CaP2O6 (Cc): theory against experiment

### Volume
| source | value | notes |
|---|---|---|
| r²SCAN | 12.82 Å³/atom | calculated |
| experiment | 12.78 Å³/atom | 273 K, diffraction |